According to HSE, calcium lutetium hafnium oxide (CaLu2HfO6) (Pc, #7) has a computed band-gap energy of 6.54 eV.
According to r²SCAN, cobalt copper beryllium silicide (Co3CuBe2Si2) (P-4m2, #115) has a computed band-gap energy of 0.00 eV.
At the an optimally tuned hybrid with spin-orbit coupling level, the K-Au compound KAu (Fm-3m, #225) shows a computed band-gap energy of 3.13 eV.
At the r2SCAN+U level, nickel tantalum oxide (NiTaO4) (P2/c, #13) shows a computed band-gap energy of 0.21 eV.
According to DD-r2SCANH with spin-orbit coupling, WO3 (P4/nmm) has a computed band-gap energy of 2.08 eV. Measurements on WO3 (P21/c) find a band gap of 2.8 eV (approximate).
At the r²SCAN level, AuMoO2F4 (P-1, #2) shows a computed band-gap energy of 0.58 eV.
At the HSE level, CaCO3 (P321, #150) shows a computed band-gap energy of 7.03 eV.
According to HSE, PdB2S4 (I4/m, #87) has a computed band-gap energy of 2.58 eV.
According to evGW0, calcium magnesium rhodium hydride (CaMgRhH5) (P4/nmm, #129) has a computed band-gap energy of 1.29 eV.
At the r²SCAN level, zinc manganese sulfide (Zn3MnS4) (P3m1, #156) shows a computed band-gap energy of 2.28 eV.
According to r²SCAN, NaBaAs (P-62m) has a computed band-gap energy of 1.19 eV.
According to r²SCAN, strontium calcium aluminum silicide (Sr2CaAl3Si3) (P-62m, #189) has a computed band-gap energy of 0.00 eV.
According to GGA-PBE, LiSrBi (Pnma) has a computed band-gap energy of 0.60 eV.
At the GW (G0W0@r2SCAN) level, Mg2(PO4)Cl (Pna2_1, #33) shows a computed band-gap energy of 8.80 eV.
At the r²SCAN level, bismuth manganese oxide (BiMnO3) (Pna2_1, #33) shows a computed band-gap energy of 0.00 eV. In the lab, BiMnO3 (monoclinic distorted perovskite, C2/c) shows a band gap of 0.9 eV (powder, soft X-ray emission and absorption).
According to r²SCAN, calcium silicide (CaSi6) (Cmcm, #63) has a computed band-gap energy of 0.00 eV.
According to HSE, RaCd2As2 (P-3m1) has a computed band-gap energy of 0.66 eV.
At the HSE level, Sr3Fe2TeO9 (P-3c1, #165) shows a computed band-gap energy of 4.11 eV.
According to HSE, rubidium copper carbide (Rb3CuC4) (R-3m, #166) has a computed band-gap energy of 4.08 eV.
At the r2SCAN+rVV10 level, potassium sodium telluride (K2Na3Te3) (I4/m, #87) shows a computed band-gap energy of 0.25 eV.
At the HSE level, Cu2SnBr6 (C2/m) shows a computed band-gap energy of 1.21 eV.
At the HSE level, cesium potassium nickel arsenide (CsKNiAs2) (Pmma, #51) shows a computed band-gap energy of 1.53 eV.
According to HSE, cesium lithium iridium fluoride (Cs2LiIrF6) (Fm-3m, #225) has a computed band-gap energy of 4.41 eV.
At the r2SCAN+rVV10 level, cesium potassium gold antimonide (CsK2Au3Sb2) (R-3m, #166) shows a computed band-gap energy of 1.09 eV.
According to GGA-PBEsol, Rb2Na3(N3)5 (P-1) has a computed band-gap energy of 3.96 eV.
According to r²SCAN, Na2RuSbO6 (R-3) has a computed band-gap energy of 1.09 eV.
According to r2SCAN+U, bismuth manganese fluoride (BiMnF8) (Cmmm, #65) has a computed band-gap energy of 0.65 eV.
According to r2SCAN+U, LiTl9Mn3F24 (Pmm2) has a computed band-gap energy of 1.67 eV.
At the r²SCAN level, the La-Zr-Zn compound LaZr2Zn9 (R-3m, #166) shows a computed band-gap energy of 0.00 eV.
At the HSE level, LiGaSe2 (P41212) shows a computed band-gap energy of 3.11 eV. As measured, LiGaSe2 (Pna21) has a band gap of 3.3 eV (powder, diffuse reflectance).
According to an optimally tuned hybrid, potassium lithium magnesium hydride (KLiMg2H6) (P-31m, #162) has a computed band-gap energy of 6.35 eV.
According to GGA-PBE, Pd7Pb (P4/mmm) has a computed band-gap energy of 0.00 eV.